{"compound": "Ga2TaScAs2", "space_group": "No. 22", "method": "PET-OMat-S (machine-learned potential)", "volume [A^3/atom]": 17.3}
{"compound": "K2AlF5", "space_group": "P4/mmm", "method": "GGA-PBEsol", "volume [A^3/atom]": 16.1, "experimental value": "volume 16.45 Å³/atom (diffraction)"}
{"compound": "cubic perovskite TaSrO3", "space_group": "No. 221", "method": "GGA-PBEsol", "volume [A^3/atom]": 13.0}
{"compound": "BiSb", "space_group": "R3m", "method": "PET-OMAD-S (machine-learned potential)", "volume [A^3/atom]": 32.3}
{"compound": "Sn", "space_group": "I4/mmm", "method": "GFN1-xTB (tight binding)", "volume [A^3/atom]": 36.2, "experimental value": "Sn (I41/amd): volume 27.06 Å³/atom (298 K, diffraction)"}
{"compound": "AuCoSi2", "space_group": "No. 26", "method": "SevenNet-0 (machine-learned potential)", "volume [A^3/atom]": 14.3}
{"compound": "Ca2P", "space_group": "R-3m", "method": "GGA-PBE", "volume [A^3/atom]": 34.8}
{"compound": "HgMnCs2F6", "space_group": "No. 225", "method": "PET-OMat-S (machine-learned potential)", "volume [A^3/atom]": 22.2}
{"compound": "Ti2LaKO6", "space_group": "No. 121", "method": "LDA", "volume [A^3/atom]": 11.4}
{"compound": "LaLu", "space_group": "No. 187", "method": "PET-OMat-S (machine-learned potential)", "volume [A^3/atom]": 33.4}
{"compound": "NbInP2Br2", "space_group": "No. 6", "method": "SevenNet-0+D3(BJ) (machine-learned potential)", "volume [A^3/atom]": 24.0}
{"compound": "ordered Al0.25Ga0.75N", "space_group": "No. 38", "method": "GGA-PBEsol", "volume [A^3/atom]": 11.1}
{"compound": "brannerite V2CdO6", "method": "GGA-PBEsol", "volume [A^3/atom]": 11.8, "experimental value": "volume 12.01 Å³/atom (diffraction)"}
{"compound": "ordered Ga0.2Al0.8P", "space_group": "No. 44", "method": "r2SCAN+rVV10", "volume [A^3/atom]": 20.4}
{"compound": "YB2C2", "space_group": "No. 127", "method": "GGA-PBEsol", "volume [A^3/atom]": 10.0}
{"compound": "Al4Ga3In3Sb10", "space_group": "No. 6", "method": "GGA-PBEsol", "volume [A^3/atom]": 30.6}
{"compound": "ordered In0.5Ga0.5P", "space_group": "No. 26", "method": "GFN1-xTB (tight binding)", "volume [A^3/atom]": 24.1}
{"compound": "InAl3Sb3As", "space_group": "No. 160", "method": "GGA-PBE", "volume [A^3/atom]": 29.9}
{"compound": "TiZrSrBaO6", "space_group": "No. 47", "method": "GGA-PBEsol", "volume [A^3/atom]": 13.3}
{"compound": "Bi2Se3", "space_group": "No. 62", "method": "SevenNet-0 (machine-learned potential)", "volume [A^3/atom]": 30.4, "experimental value": "volume 28.11 Å³/atom (diffraction)"}
{"compound": "δ′-Ti2N", "method": "GGA-PBEsol", "volume [A^3/atom]": 12.3, "experimental value": "volume 12.58 Å³/atom (diffraction)"}
{"compound": "ordered Si0.75Ge0.25C", "space_group": "No. 215", "method": "GFN1-xTB (tight binding)", "volume [A^3/atom]": 11.5}
{"compound": "TlScRb2Cl6", "space_group": "No. 225", "method": "LDA", "volume [A^3/atom]": 30.5}
{"compound": "ordered Cd0.5Hg0.5Te", "space_group": "No. 115", "method": "Stillinger-Weber (force field)", "volume [A^3/atom]": 33.8}
{"compound": "In2GaSe3", "space_group": "Cm", "method": "PET-OMat-S+D3(BJ) (machine-learned potential)", "volume [A^3/atom]": 27.8}
{"compound": "WGeSi", "space_group": "No. 107", "method": "GGA-PBEsol", "volume [A^3/atom]": 14.2}
{"compound": "CuSe", "space_group": "P4/nmm", "method": "PBE+D3(BJ)", "volume [A^3/atom]": 18.0, "experimental value": "CuSe (P63/mmc): volume 19.31 Å³/atom (diffraction)"}
{"compound": "ZnMg3Si2O8", "space_group": "No. 164", "method": "rigid-ion Morse (force field)", "volume [A^3/atom]": 10.7}
{"compound": "LiAgCl2", "space_group": "Pmmn", "method": "GGA-PBE", "volume [A^3/atom]": 20.0}
{"compound": "Sn2Pb3S5", "space_group": "No. 12", "method": "LDA", "volume [A^3/atom]": 24.0}
{"compound": "Ni4Pd2VHfGe4", "space_group": "No. 107", "method": "GGA-PBEsol", "volume [A^3/atom]": 13.7}
{"compound": "Pb2CGe", "space_group": "No. 160", "method": "SevenNet-l3i5 (machine-learned potential)", "volume [A^3/atom]": 26.2}